DFT results

Formula  Symmetry  Theory  Remark  Mean atomic volume [Å^3/atom]  experimental value
CoMn  P4/mmm  DFT-PBEsol  doubtful: it relaxed to a cell whose proportions differ from the given one's by over 8%  10  -
MnFe₂Sn₃  Cmmm  MACE-MPA-0 (machine-learned potential)  -  18  -
InP  P-6m2  GFN1-xTB (tight binding)  -  21  InP (F-43m): volume 25.27 Å³/atom (diffraction)
InSbO₄  I4₁/amd  DFT-r2SCAN  -  14  -